Calculated properties

MoN (space group P63/mmc), -3% biaxial strain in the (0001) plane by DFT-PBE → V/N 9.6 A^3/atom [experiment: unstrained MoN (P63mc): volume = 10.01 Å³/atom (diffraction)]
Zn2SSe (space group R3m), -1.2% strain applied along the [0001] axis by Stillinger-Weber (force field) → V/N 21.3 A^3/atom